Computed values

Calculations on the (010) surface plane of CrFeTe2 (Imm2) (11.4 Å film) with PBE yield a calculated band gap of 0.00 eV.
Calculations on ReSTe (F-43m) with HSE06 yield a calculated band gap of 0.52 eV.
Calculations on BiSbSeTe2 (R3m) with PBE+D3(BJ) (remark: doubtful: the gap is so narrow that the bands may be crossed or inverted) yield a calculated band gap of 0.14 eV.
With PBEsol, we obtain for CoFe4Pt5 (P4/mmm) a calculated band gap of 0.00 eV.
With HSE06@PBE, we obtain for the (11-20) surface plane of alpha-germanium monotelluride (R3m) (12.5 Å film) a calculated band gap of 0.91 eV. Measurements on bulk GeTe (R3m) find an optical gap of 0.5 eV.
Calculations on Al4AsP3 (Amm2) with HSE03 yield a calculated band gap of 1.89 eV.
Calculations on the (111) surface plane of bcc indium (10.7 Å film) with LDA yield a calculated band gap of 0.00 eV. Experiment gives bulk In (I4/mmm) a band gap of 0 eV (a metal, no gap).
Calculations on the (001) surface of Nb2VSi6 (C222) (6.5 Å film) with PBEsol yield a calculated band gap of 0.00 eV.
With HSE06@PBE, we obtain for zinc-blende CdTe (F-43m) a calculated band gap of 1.47 eV. When it is measured, the band gap is 1.47 eV (direct).
Calculations on the (10-10) surface plane of MgN2Zr (R-3m) (4.7 Å film) with HSE06@PBE (remark: doubtful: the step to a band edge, which was taken from another method's bands, may not hold here) yield a calculated band gap of 0.00 eV.
With rev-vdW-DF2, we obtain for a sheet of rhombohedral Sb2Se3 (R-3m) (1 layer) a calculated band gap of 0.58 eV. Experiment gives bulk Sb2Se3 (orthorhombic, Pnma) a band gap of 1.2 eV.
Calculations on the (11-20) surface plane of AuLaO2 (R-3m) (7.8 Å film) with PW91 yield a calculated band gap of 2.44 eV.
With PBE+D3, we obtain for an atomically thin sheet of Janus SSeSn (P3m1) (4 layers) a calculated band gap of 0.59 eV. In experiments on SSeSn (alloy, P-3m1), the band gap is 1.59 eV (nanostructure, diffuse reflectance).
With rev-vdW-DF2, we obtain for an atomically thin sheet of PtS2Se2Sn (P2/m) (1 layer) a calculated band gap of 1.18 eV.
Calculations on the (11-20) surface plane of aluminum monoxycarbide (P-6m2) (5.2 Å film) with HSEsol yield a calculated band gap of 2.67 eV.
Calculations on Be2CdTe4Zn (Cm) with HSE06 yield a calculated band gap of 2.69 eV.